DFT results

compound; symmetry; system; functional; remark; total magnetic moment per atom [μ_B/atom]; experiment
Mn₃VGeO₇; P6₃; -; r2SCAN; -; 0.0; -
VTaO₄; P-4m2; -; PBE; -; 0.3; -
CuAuO₂; R-3m; -; BLYP; doubtful: the run may have ended in a false, metastable or unconverged electronic or spin state; 0.0; -
L21 VCo₂Al; -; -; LDA; -; 0.5; net moment = 0.487 μB/atom
Co₆PtNi; P4/mmm; -; vdW-DF-cx; -; 1.4; -
PdCo₂Ni; P4/mmm; -; WC; doubtful; 1.1; -
MgCdCu2O4; Pm; Pm order with 46% unlike pairs; r2SCAN; -; 0.2; -
GaVTe4; P2/m; -; PBE+D3(BJ); -; 0.0; -
ZrFe₆Ge₆; P6/mmm; -; PBE; -; 0.0; -
CoAgNi; P3m1; -2.25% uniaxial strain along [0001], other dimensions held; PBEsol; doubtful; 0.0; -
Ni₂NBr; P-6m2; -; HSE06; -; 1.0; -
Fe3IrPt3Ni5; Pmmm; -; LDA; -; 1.1; -
Fe₃Pt₂Ni₃; Pmmm; +1% biaxial strain in the (010) plane; r2SCAN; -; 1.5; -
Mg₂CuO₃; Immm; -; BLYP; -; 0.0; -
V₅O₁₂; C2; -; r2SCAN; -; 0.1; -
VC; P-6m2; +1% biaxial strain in the (0001) plane; PBE; -; 0.3; -
La₂VO₅; I4/m; -; r2SCAN; -; 0.0; -
ZnMn₂Te₄; Fd-3m; -; PBE; -; 1.1; -
bcc Fe; -; +1.5% biaxial strain in the (111) plane; PBEsol; -; 2.1; unstrained Fe (bcc, Im-3m): saturation moment per atom = 2.2 μB
L12 FePt3; Pm-3m; -; PBE; not the ground state; 1.1; FePt3 (disordered fcc, Fm-3m): saturation moment per atom = 1 μB (disordered by cold working, low temperature)
GaVCGe; P3m1; at 1.5 GPa; PBE; -; 0.2; -
Sr₂CrReO₆; Fm-3m; +3% biaxial strain in the (111) plane, other dimensions held; PBE; doubtful; 0.1; Sr2CrReO6 (Fm-3m): saturation moment per atom = 0.129 μB (film, magnetometry)
Fe₅Co₃; Im-3m; -; AM05; -; 2.3; -
normal spinel MnGa₂O₄; -; -; HSEsol; -; 0.0; -